First-principles data

We ran MS-B86bl on ZrMo$_{2}$N in P4/nmm, no. 129 (same cell size and shape as ZrNb$_{2}$N) and found that its density of states within about 0.2 eV of the Fermi energy is 0.607 states/eV per atom.

We ran rev-vdW-DF2 on Pt$_{4}$CuAgGa$_{2}$ in Cmmm, no. 65 and found that its density of states within about 0.4 eV of the Fermi energy is 0.260 states/eV per atom.

We ran DFT (LDA) on ZrVRu$_{2}$ in P4/mmm, no. 123 (remark: without LO-TO splitting) and found that its highest Γ-point phonon frequency is 268 cm-1.

We ran DFT-PBEsol on tetragonal PdO in P42/mmc and found that its volume is 12.4 Å³ per atom. In experiments on it, the volume is 12.23 Å³/atom (diffraction).

When Bi$_{2}$OS$_{2}$ in P4/nmm, no. 129 ((110)-plane biaxial strain: +3%) is calculated with DFT (LDA), the volume is 22.2 Å³ per atom.

We ran BEEF-vdW on KTlS in P3m1 and found that its volume is 34.7 Å³ per atom.

When Fe5Sn in Cmmm is calculated with DFT-PBEsol, the lowest q = 0 optical phonon frequency ν$_{opt}$ (minus sign if imaginary) is 93.89 cm-1.

When Na$_{2}$LiPSe$_{4}$ in I$\bar{4}$, no. 82 is calculated with DFT-PBEsol (remark: doubtful: the cell is unstable against strain in DFT), the C11 is 44.95 GPa, the C12 is 17.78 GPa, the C13 is 18.74 GPa, the C33 is 27.61 GPa and the C44 is 11.59 GPa.

We ran r2SCAN+D3(BJ) on CsK$_{2}$Na$_{2}$H$_{5}$ in C2/m, no. 12 and found that its harmonic average of the effective mass of holes over crystal directions is 1.587 m_0.

We ran DFT-PBEsol on NaPSe2 in R-3m and found that its bulk modulus B$_{0}$ is 48 GPa.

When YCoIn$_{5}$ in P4/mmm, no. 123 is calculated with vdW-DF-C09, the calculated energy band gap is 0.00 eV.

When Ca$_{3}$Mg$_{2}$Al in P4/mmm, no. 123 is calculated with DFT-r2SCAN, the density of states within about 0.2 eV of the Fermi energy is 0.635 states/eV per atom, the Drude plasma energy ħω_p averaged over directions is 4.801 eV, the free-carrier plasma energy in the ab plane is 4.869 eV, the Drude ħω_p (c-axis component) is 4.662 eV, the bulk resistivity × MFP, directional mean is 14.47 10⁻¹⁶ Ω m² and the ρλ perpendicular to the c-axis is 14.04 10⁻¹⁶ Ω m².

When In$_{4}$SOTe$_{4}$ in Imm2, no. 44 is calculated with DFT-PBEsol (remark: doubtful: the cell and its end members may not have kept one structure), the energy of mixing ΔE$_{mix}$ (reference states: In$_{2}$STe$_{2}$ and In$_{2}$OTe$_{2}$, both in space group I41md) is 0.981 meV/atom.

We ran SG4 on aluminium phosphide in P4$_{2}$/mnm, no. 136 ((100)-plane biaxial strain: -1.5%) and found that its elastic strain energy is 2.155 meV/atom and its half-trace of the in-plane stress tensor (compression negative) is -1.069 GPa.

We ran DFT-HSE06 on NiCo in Pm-3m (remark: without LO-TO splitting) and found that its highest Γ-point phonon frequency is 238 cm-1.

When TiV$_{2}$Co$_{6}$Sn$_{3}$ in Immm, no. 71 (under 8 GPa pressure) is calculated with DFT (LDA), the net spin moment is 0.53 μB/atom.

When LaHBrI in P6$_{3}$mc, no. 186 is calculated with r2SCAN+D3(BJ), the lowest q = 0 optical phonon frequency ν$_{opt}$ (minus sign if imaginary) is 16.52 cm-1.

When ZnGeO3 in R-3 (on the lattice of ZnHfO3) is calculated with DFT-r2SCAN, the lowest q = 0 optical phonon frequency ν$_{opt}$ (minus sign if imaginary) is 49.07 cm-1, the relative permittivity ε$_{r}$ (electronic contribution, averaged over directions) is 4.588 and the n$_{avg}$ (long-wavelength limit, mean over directions) is 2.142.

When InAl$_{5}$P$_{6}$ in R3, no. 146 is calculated with DFT-PBEsol, the volume is 21.2 Å³ per atom.

When cadmium nitride in P$\bar{3}$m1, no. 164 (same cell size and shape as Ca$_{3}$N$_{2}$) is calculated with DFT-r2SCAN, the density of states within about 0.2 eV of the Fermi energy is 0.097 states/eV per atom.

We ran PET-MAD-S 1.6 (machine-learned potential) on SrNa$_{2}$SiS$_{3}$Se in Cm, no. 8 and found that its volume is 23.0 Å³ per atom.

When Rh$_{3}$Ir in Pm$\bar{3}$m, no. 221 (-3% uniaxial strain parallel to [001]) is calculated with optB88-vdW, the volume is 14.0 Å³ per atom.

We ran HSEsol on Zn$_{2}$InPN$_{4}$ in I$\bar{4}$, no. 82 and found that its volume is 11.3 Å³ per atom.

We ran PET-MAD-S 1.6 (machine-learned potential) on fergusonite lutetium tantalate in C2/c, no. 15 (-0.5% uniaxial strain parallel to [001]) and found that its elastic strain energy is 0.280 meV/atom and its uniaxial stress (tension positive) is -1.466 GPa.

When V$_{3}$Ir$_{5}$ in Amm2, no. 38 is calculated with DFT-r2SCAN, the volume is 13.7 Å³ per atom.

We ran DFT-r2SCAN on Sn$_{3}$PbSi$_{2}$ in Imm2, no. 44 ((100)-plane biaxial strain: +1.2%) and found that its volume is 31.2 Å³ per atom.

When MgCd2Zn3Se6 in P3m1 (on the lattice of MgCd2Zn3S6) is calculated with DFT-r2SCAN, the relative permittivity ε$_{r}$ (electronic contribution, averaged over directions) is 6.030 and the n$_{avg}$ (long-wavelength limit, mean over directions) is 2.455.

We ran PET-OMat-S (machine-learned potential) on Mo3W2Al in P4/mmm and found that its lowest q = 0 optical phonon frequency ν$_{opt}$ (minus sign if imaginary) is 84.23 cm-1.

We ran PET-OMAD-S (machine-learned potential) on Cu3AuN in Pm-3m, #221 (remark: without LO-TO splitting) and found that its highest Γ-point phonon frequency is 563 cm-1.

We ran PET-OMat-S (machine-learned potential) on Pt$_{3}$Zn in I4/mmm, no. 139 and found that its volume is 15.2 Å³ per atom. Measurements on Pt3Zn (Pm-3m) find a volume of 14.75 Å³/atom (diffraction).

When HfPtZn in Cmcm, no. 63 is calculated with SevenNet-l3i5 (machine-learned potential), the volume is 17.3 Å³ per atom.

We ran DFT-r2SCAN on CoAlSi in P2$_{1}$/m, no. 11 (under 3 GPa pressure) and found that its lowest q = 0 optical phonon frequency ν$_{opt}$ (minus sign if imaginary) is 195.1 cm-1.